{"formula": "monoclinic CdIn₄Sb₄S", "sg": "Cm, no. 8", "xc": "r2SCAN+rVV10", "atomic volume [A^3/atom]": 32.6}
{"formula": "CuAu-type copper indium telluride", "xc": "r2SCAN+rVV10", "atomic volume [A^3/atom]": 29.9, "experimental value": "CuInTe2 (I-42d): volume = 29.33 Å³/atom (diffraction)"}
{"formula": "CaPd2As", "sg": "Pnma", "xc": "r2SCAN", "atomic volume [A^3/atom]": 18.5}
{"formula": "tetragonal LaAgSb₂", "sg": "P4/nmm, no. 129", "xc": "r2SCAN+rVV10", "atomic volume [A^3/atom]": 26.4}
{"formula": "tetragonal La₂ReO₅", "sg": "I4/m, no. 87", "xc": "r2SCAN+rVV10", "atomic volume [A^3/atom]": 14.9}
{"formula": "keithconnite (Pd₂₀Te₇)", "xc": "r2SCAN+rVV10", "atomic volume [A^3/atom]": 16.9}
{"formula": "tetragonal SrLa₅Se₈", "sg": "I-4, no. 82", "xc": "r2SCAN+rVV10", "atomic volume [A^3/atom]": 26.8}
{"formula": "orthorhombic Sr₂Ga₂O₅", "sg": "Pbca, no. 61", "xc": "r2SCAN+rVV10", "atomic volume [A^3/atom]": 13.8}
{"formula": "AgW2SbO8", "sg": "C2/m", "xc": "r2SCAN+rVV10", "atomic volume [A^3/atom]": 13.2}
{"formula": "WC-type ZrSe", "sg": "P-6m2", "xc": "PBEsol", "atomic volume [A^3/atom]": 19.4}
{"formula": "monoclinic zinc diarsenide", "xc": "HSE06", "atomic volume [A^3/atom]": 23.6, "experimental value": "volume = 23.29 Å³/atom (diffraction)"}
{"formula": "monoclinic Mn₇Si₃O₁₄", "sg": "P2₁, no. 4", "xc": "r2SCAN+U", "atomic volume [A^3/atom]": 11.5}
{"formula": "triclinic Ag₁₆Al₁₅SbTe₈Se₂₄", "sg": "P1, no. 1", "xc": "HSEsol", "atomic volume [A^3/atom]": 25.6}
{"formula": "rhombohedral PmAg₃Te₃", "sg": "R-3, no. 148", "xc": "r2SCAN+rVV10", "atomic volume [A^3/atom]": 27.8}
{"formula": "α-formamidinium tin iodide", "sg": "Amm2, no. 38", "xc": "r2SCAN+rVV10", "atomic volume [A^3/atom]": 20.6, "experimental value": "volume = 21.13 Å³/atom (340 K, diffraction)"}
{"formula": "triclinic RuTe₈S₇O₃₂", "sg": "P1, no. 1", "xc": "r2SCAN", "atomic volume [A^3/atom]": 15.6}